Simulation summary

| Compound | Symmetry | Method | Remark | Calculated VBM–CBM gap [eV] | experiment |
|---|---|---|---|---|---|
| LaTeI | Pmmn, No. 59 | HSE06 | - | 2.61 | - |
| MgMnVTe3 | Amm2, No. 38 | r2SCAN | - | 1.26 | - |
| Al(CO3)F | P-62c | HSE06 | - | 8.19 | - |
| GaAlAs2 | Pna2_1, No. 33 | HSE06 | - | 1.95 | - |
| β-titanium trichloride | - | HSE06+D3 | - | 2.47 | - |
| holmium(III) sulfide | R-3c, No. 167 | HSE06 | 4f levels left out | 3.38 | Ho2S3 (monoclinic, P21/m): band gap 2.58 eV |
| MgBeF4 | Pmn2_1, No. 31 | PBE | - | 7.32 | - |
| CaNi2Ge | R-3m, No. 166 | r2SCAN | - | 0.00 | - |
| Cs2AuBi | Pmma, No. 51 | r2SCAN+rVV10 | - | 0.21 | - |
| sodium pyrosilicate | P1, No. 1 | HSE06 | - | 5.14 | - |
| CuAuI2 | I-42d | HSE06 | - | 1.52 | - |
| Hg3(AsO4)I | Pc | r2SCAN | - | 1.68 | - |
| Cs2TiTe3 | Cmcm, No. 63 | HSE06 | - | 1.17 | - |
| RhSeCl | P6_3mc, No. 186 | HSE06 | - | 2.37 | band gap 1.4 eV (powder, 295 K, transmission EELS onset) |
| spinel zinc manganite | - | HSE06 | - | 3.09 | band gap 1.7 eV (spinel, p-type) |
| Cs3OI | P6_3/mmc, No. 194 | HSE06 | - | 2.94 | - |
| Tl2CoI4 | P21 | r2SCAN+U+rVV10 | - | 2.23 | - |
| Cs2PdI2Br4 | I4/mmm, No. 139 | HSE06 | - | 1.22 | - |
| K2Pt | P6_3/mmc, No. 194 | r2SCAN+rVV10 | - | 1.54 | - |
| UTc2Ga | Fm-3m, No. 225 | PBE | - | 0.00 | - |
| NiAs-type molybdenum mononitride | - | PBE | - | 0.00 | MoN (phase not stated): band gap 0 eV (a metal, no gap) |
| uranium diarsenide | P4/nmm, No. 129 | r2SCAN | - | 0.00 | band gap 0 eV (a metal, no gap) |
| Tl4WO5 | Pc, No. 7 | HSE06 | - | 2.77 | - |
| PdClF | I4_1, No. 80 | HSE06 | - | 1.84 | - |
| lead pyrosulfate | P-1, No. 2 | HSE06 | - | 6.48 | - |
| LiBeOF | P-3m1, No. 164 | HSE06 | - | 9.71 | - |
| LiAu3S2 | R-3m, No. 166 | HSE06 | - | 3.00 | - |
| KBiTe2 | R-3m | DD-r2SCANH with spin-orbit coupling | - | 1.00 | - |
| LiYTe2 | P-3m1, No. 164 | HSE06 | - | 1.63 | - |
| chalcopyrite-type zinc silicon phosphide | - | DD-RSH-CAM with spin-orbit coupling | - | 2.00 | band gap 2.1 eV (chalcopyrite, earlier experiments on single crystals) |
| KTlTe2 | I-4, No. 82 | HSE06 | - | 0.46 | - |
| YCuSeS | P21/c | r2SCAN+D4 | - | 1.13 | - |